Calculated properties

Formula; Symmetry; Case; Method; Result; expt.
NbW₂MoSe₈; #25; under uniaxial strain of -2% in the [001] direction; GFN1-xTB (tight binding); "strain energy per atom 3.392 meV per atom; uniaxial stress (tension positive) -2.951 GPa"; -
WP; P63/mmc; at 10 GPa; GGA-PBE; volume per atom 14 Å^3/atom; WP (Pnma) at ambient pressure: volume = 14.39 Å³/atom (diffraction)
zinc-blende boron monoarsenide; -; -0.5% isotropic strain within the (001) plane; SevenNet-l3i5 (machine-learned potential); "strain energy per atom 0.407 meV per atom; average in-plane stress (tensile positive) -0.931 GPa"; -
ordered Mg₀.₂₅Zn₀.₇₅O; #6; -; r²SCAN; average electron effective mass 0.24 m0; -